{"compound": "ReMoS4", "space_group": "Pm", "method": "rev-vdW-DF2", "volume [Å³ per atom]": 18}
{"compound": "bcc barium", "method": "PBE+D4", "volume [Å³ per atom]": 63, "expt.": "volume 62.50 Å³/atom (5 K, diffraction)"}
{"compound": "TiNb3C2N2", "space_group": "P-6m2", "system": "(11-20) surface, 6.1 Å film", "method": "WC", "remark": "doubtful: it includes the strain energy of another functional's geometry", "surface energy [J/m²]": 3.2}
{"compound": "PbSiGe2", "space_group": "R3m", "system": "(11-20) surface, 4.2 Å film", "method": "PBE", "electron affinity [eV]": 4.2}
{"compound": "HfZrTi2N4", "space_group": "R-3m", "system": "(11-20) surface, 7.8 Å film", "method": "PBE", "work function [eV]": 3.1}
{"compound": "PtZrSi2", "space_group": "Pmn21", "method": "PET-MAD-S 1.6 (machine-learned potential)", "energy of formation [eV per atom]": -0.8}
{"compound": "La2SbBi (11-20) surface", "space_group": "R-3m", "system": "6.9 Å film", "method": "PBE", "work function [eV]": 3.5}
{"compound": "CoIr", "space_group": "R-3m", "method": "MACE-MPA-0 (machine-learned potential)", "volume [Å³ per atom]": 13}